First-principles data

- HfTiO4 in P-421m: PBE0 calculated band gap 4.6 eV [observed: HfTiO4 (orthorhombic, Pbcn): optical gap 3.42 eV (film, annealed, indirect allowed transition, XPS Hf:Ti 0.38:0.62, optical absorption)]
- TaW in P2/m, No. 10, +0.5% uniaxial strain along [100]: r2SCAN cell length a 2.829 Å, unit-cell edge length b 4.555 Å, unit-cell edge length c 10.48 Å, density 18.00 g/cm³, mean distance to the closest neighbouring atom 2.748 Å, shortest Ta–neighbor distance in the first coordination shell 2.739 Å
- Ga2NP in P3m1, +2.4% uniaxial strain along [0001]: r2SCAN+SOC N(E) within ~0.2 eV of EF 0.073 states/eV per atom
- O₂Ti in P2₁/c, No. 14, on the lattice of HfO2: PBEsol (remark: doubtful: a control may not isolate what it is meant to, or may not be quite as described) lowest zone-center optical phonon frequency (negative if imaginary) 22.59 cm⁻¹, mean electronic dielectric constant ε∞ 6.632 [observed: unstrained O2Ti (rutile, P42/mnm): electronic permittivity 7]
- CoHfSi in F4̄3m, No. 216: MACE-MPA-0 (machine-learned potential) formation energy per atom -0.7 eV/atom
- Al₂BaO₆Zr in Imm2, No. 44: PBE calculated band gap 3.3 eV
- Co₂TaW₂ in I4/mmm, No. 139: MACE-MPA-0 (machine-learned potential) C44 95.06 GPa
- C₂SiTi₃ MAX phase, +1.6% biaxial strain in the (0001) plane: PBEsol strain perpendicular to the (0001) plane -0.917 %
- Cu₃Ti₂V in P3m1, No. 156, at 8 GPa: WC N(E) within ~0.2 eV of EF 0.811 states/eV per atom
- HfSSe in P3m1, +6.75% shear strain between [1-100] and [0001]: rev-vdW-DF2 (remark: without LO-TO splitting) highest phonon wavenumber at q = 0 (without LO–TO splitting) 302 cm⁻¹
- L21 Co₂GeMn: r2SCAN formation energy per atom -0.3 eV/atom [observed: formation enthalpy -126.4 kJ/mol (powder, 298 K, high-temperature direct synthesis calorimetry)]
- H₆LiTlZn₂ in P4/mmm, No. 123, at 5 GPa: PBEsol N(E) within ~0.2 eV of EF 0.076 states/eV per atom
- NaCl-type SbTm: PBE mean atomic volume 30 Å³ per atom [observed: volume 29.65 Å³/atom (diffraction)]
- Fe₃MnN in P4/mmm, No. 123: PBEsol mean atomic volume 10 Å³ per atom
- B3 AlP, +1.6% uniaxial strain along [110]: r2SCAN energy relative to the unstrained structure 2.176 meV/atom, stress along the uniaxial loading direction (positive for tension) 2.113 GPa
- BiSb3Se6 in R3m, -4.5% biaxial strain in the (0001) plane: PBE+D3(BJ) energy relative to the unstrained structure 33.27 meV/atom, average of the two in-plane principal stresses (tension taken as positive) -4.597 GPa
- Al₃Ga₃N₅Sb in Cm, No. 8: PET-OMAD-S (machine-learned potential) B0 127 GPa
- BiNaO₆Zr₂ in R3, No. 146, +1% biaxial strain in the (10-10) plane: r2SCAN lowest zone-center optical phonon frequency (negative if imaginary) 101.1 cm⁻¹, mean electronic dielectric constant ε∞ 4.726, isotropically averaged refractive index n(λ → ∞) 2.174
- ordered Ga₀.₇₅Al₀.₂₅As in I4̄2m, No. 121: MACE-MPA-0 (machine-learned potential) lowest zone-center optical phonon frequency (negative if imaginary) 84.68 cm⁻¹
- Ru₅Ta₄Ti in P4/mmm, No. 123: r2SCAN density 13.67 g/cm³, mean distance to the closest neighbouring atom 2.708 Å, cell length a 3.057 Å, unit-cell edge length c 16.59 Å, avg. NN distance at the Ta site (14 neighbors) 2.919 Å
- ordered In₀.₅Ga₀.₅Sb in P3m1, No. 156: PET-OMAD-S (machine-learned potential) lowest zone-center optical phonon frequency (negative if imaginary) 34.09 cm⁻¹
- SbScSe₂Te, 2D slab, +0.5% biaxial strain in its plane: PBEsol energy relative to the unstrained structure 0.382 meV/atom, mean in-plane 2D stress (positive = tensile) 0.440 N/m
- AgCuS in Cmcm, No. 63, -1.2% uniaxial strain along [100]: r2SCAN longest Cu bond length in the first coordination shell 2.267 Å, average transverse strain 0.611 %
- CNNbZr in P4/mmm, No. 123: PET-OMAD-S (machine-learned potential) B0 258 GPa
- ordered In₀.₇₅Ga₀.₂₅Se in P3m1, No. 156, -1% biaxial strain in the (0001) plane: PBEsol+D3(BJ) calculated band gap 0.4 eV
- Rb3CrBr6 in I4/mmm: PBE magnetic moment 0.3 μ_B/atom
- PbFCl-type BiBrO: PBE+D3(BJ) mean atomic volume 21 Å³ per atom [observed: volume 20.64 Å³/atom (diffraction)]
- MoReTe4 in P-6m2, at 2 GPa: rev-vdW-DF2 N(E) within ~0.2 eV of EF 0.668 states/eV per atom
- LaO₂SeTi in P4/mmm, No. 123: PBE (remark: without LO-TO splitting) highest phonon wavenumber at q = 0 (without LO–TO splitting) 385 cm⁻¹
- Co₂MnY₃ in I4₁/amd, No. 141: PBE largest atomic spin magnetic moment 2.990 Bohr magnetons
- Co₄MoNi₂Ta in Amm2, No. 38: LDA cell length a 4.050 Å, unit-cell edge length b 5.093 Å, unit-cell edge length c 8.632 Å, density 11.75 g/cm³, mean distance to the closest neighbouring atom 2.439 Å, shortest Ni–neighbor distance in the first coordination shell 2.400 Å
- zincblende MgTe: PBEsol+D3(BJ) calculated minimum vertical band gap 2.610 eV [observed: band gap 3.5 eV (quoted in the Experimental column of Table 1)]